Computed values

compound & space group & system & theory & remark & result & lab value \\
\hline
B2 GaRh & - & - & HISS & - & density of states within about 0.2 eV of the Fermi level 0.211 states/eV per atom; mean Fermi velocity 7.163 10⁵ m/s & - \\
Zr2MoAu & Fm-3m & - & BLYP+SOC & - & density of states within about 0.2 eV of the Fermi level 0.827 states/eV per atom & - \\
CuNiPtSc & #47 & - & DFT (LDA) & - & density of states within about 0.2 eV of the Fermi level 0.230 states/eV per atom; mean Fermi velocity 3.693 10⁵ m/s & - \\
HfNiSi3Zr & #38 & - & DFT-PBEsol & - & density of states within about 0.2 eV of the Fermi level 0.576 states/eV per atom; shear modulus (Hill average) 62.08 GPa; Young's modulus (Hill average) 161.4 GPa; Poisson's ratio (Hill average) 0.300; longitudinal speed of sound in a polycrystal 5.490 km/s; transverse speed of sound in a polycrystal 2.934 km/s & - \\
MgYAlPb2 & P3m1 & - & DFT-HSE06 & - & density of states within about 0.2 eV of the Fermi level 0.141 states/eV per atom; shear modulus (Hill average) 28.01 GPa; Young's modulus (Hill average) 71.34 GPa; elastic constant C11 91.04 GPa; elastic constant C12 38.91 GPa; elastic constant C13 30.26 GPa & - \\
Rh2Ru4TaW & #12 & - & DFT-HSE06 & - & density of states within about 0.2 eV of the Fermi level 0.642 states/eV per atom & - \\
ordered Al0.8Ga0.2 & #87 & - & DFT-r2SCAN & - & density of states within about 0.2 eV of the Fermi level 0.356 states/eV per atom & - \\
CaC2-type C2Y & - & biaxially strained by -2% in the (001) plane & rSCAN & - & density of states within about 0.2 eV of the Fermi level 0.242 states/eV per atom; mean Fermi velocity 9.670 10⁵ m/s; energy relative to the unstrained cell 10.15 meV/atom; mean in-plane stress, positive in tension -6.038 GPa & - \\
CGePb4 & #8 & - & DFT (LDA) & - & density of states within about 0.2 eV of the Fermi level 0.329 states/eV per atom & - \\
Hf3MgO4 & #221 & constrained to the MgHf3N4 lattice & SCAN & - & density of states within about 0.2 eV of the Fermi level 0.508 states/eV per atom & - \\
ordered SnS0.5Se0.5Te & #156 & - & rVV10 & doubtful: it relaxed to a cell whose proportions differ from the given one's by over 8% & density of states within about 0.2 eV of the Fermi level 0.426 states/eV per atom; shear modulus (Hill average) 10.86 GPa; Young's modulus (Hill average) 29.88 GPa; elastic constant C11 66.08 GPa; elastic constant C12 37.15 GPa; elastic constant C13 31.92 GPa & - \\
CaCuGeSi2 & I4mm & on the lattice of CaPtGeSi2 & HSE03 & - & density of states within about 0.2 eV of the Fermi level 0.189 states/eV per atom & - \\
NbTa2V & #225 & constrained to the NbVMo2 lattice & DFT-PBEsol & - & density of states within about 0.2 eV of the Fermi level 1.377 states/eV per atom; mean Fermi velocity 5.058 10⁵ m/s; Drude plasma energy (mean over directions) 8.801 eV; resistivity times mean free path, ρλ (mean over directions) 3.819 10⁻¹⁶ Ω m² & - \\
Ni2P2Sc & #164 & - & DFT-HSE06 & - & density of states within about 0.2 eV of the Fermi level 0.548 states/eV per atom & - \\
Mg2ScZn & #216 & - & DFT-r2SCAN & - & density of states within about 0.2 eV of the Fermi level 0.418 states/eV per atom; mean Fermi velocity 6.274 10⁵ m/s; Drude plasma energy (mean over directions) 4.871 eV; resistivity times mean free path, ρλ (mean over directions) 13.79 10⁻¹⁶ Ω m² & - \\
NRe3 & #187 & - & DFT (LDA) & - & density of states within about 0.2 eV of the Fermi level 0.435 states/eV per atom; mean Fermi velocity 6.176 10⁵ m/s & - \\
BInZr3 & #221 & - & DFT-PBEsol & - & density of states within about 0.2 eV of the Fermi level 0.601 states/eV per atom; shear modulus (Hill average) 82.20 GPa; Young's modulus (Hill average) 201.3 GPa; elastic constant C11 266.3 GPa; elastic constant C12 49.38 GPa; elastic constant C44 68.20 GPa & - \\
P2Pd2Ta & #164 & - & DFT-HSE06 & - & density of states within about 0.2 eV of the Fermi level 0.353 states/eV per atom & - \\
Ru3PtAl4 & Pmmm & - & BLYP & - & density of states within about 0.2 eV of the Fermi level 0.508 states/eV per atom & - \\
hcp Ni & - & - & optB86b-vdW & - & density of states within about 0.2 eV of the Fermi level 2.041 states/eV per atom; spin polarisation near the Fermi level -83.25 %; largest spin moment on one atom 0.602 μB & Ni (Fm-3m): ordered moment 0.6 μB (for Ni, reduced to saturation at 0 K) \\
GaLaPtZn2 & #107 & - & DFT-HSE06 & - & density of states within about 0.2 eV of the Fermi level 0.516 states/eV per atom & - \\
Fe3MoSi2 & #123 & [001] axis strained uniaxially by +1.6% & DFT-r2SCAN & - & density of states within about 0.2 eV of the Fermi level 0.488 states/eV per atom; energy relative to the unstrained cell 3.131 meV/atom; uniaxial stress, positive in tension 5.329 GPa & - \\
Nb2Ru & #164 & pressurized to 4 GPa & r²SCAN+D3(BJ) & - & density of states within about 0.2 eV of the Fermi level 0.430 states/eV per atom & - \\
CaCdSi & #129 & - & r²SCAN+D3(BJ) & - & density of states within about 0.2 eV of the Fermi level 0.178 states/eV per atom & - \\
Ag3La2Sc & #123 & constrained to the Ca2ScAg3 lattice & r²SCAN+D3(BJ)+SOC & - & density of states within about 0.2 eV of the Fermi level 0.881 states/eV per atom & - \\
B2 TiAl & Pm-3m & - & GW (G0W0 from PBEsol) & - & density of states within about 0.2 eV of the Fermi level 1.177 states/eV per atom; mean Fermi velocity 2.678 10⁵ m/s & - \\
Ta2V3Ni & R-3m & - & HSE03+SOC & - & density of states within about 0.2 eV of the Fermi level 0.952 states/eV per atom & - \\
AgTi4SnC2 & P-6m2 & on the lattice of MgTi4SnC2 & mBEEF & - & density of states within about 0.2 eV of the Fermi level 0.578 states/eV per atom & - \\
Sr2MgIn3 & Cm & - & DFT-r2SCAN & - & density of states within about 0.2 eV of the Fermi level 0.371 states/eV per atom; Drude plasma energy (mean over directions) 3.071 eV; resistivity times mean free path, ρλ (mean over directions) 29.68 10⁻¹⁶ Ω m² & - \\
Cu3Ta & #123 & - & rSCAN & - & density of states within about 0.2 eV of the Fermi level 0.613 states/eV per atom; mean Fermi velocity 4.991 10⁵ m/s & - \\
Ag3Cd2 & #71 & - & DFT-PBEsol & - & density of states within about 0.2 eV of the Fermi level 0.270 states/eV per atom & - \\
Mg2Pb3 & #166 & shear strain of +3.6% between the [0001] and [11-20] directions & DFT-PBEsol & doubtful & density of states within about 0.2 eV of the Fermi level 0.490 states/eV per atom & - \\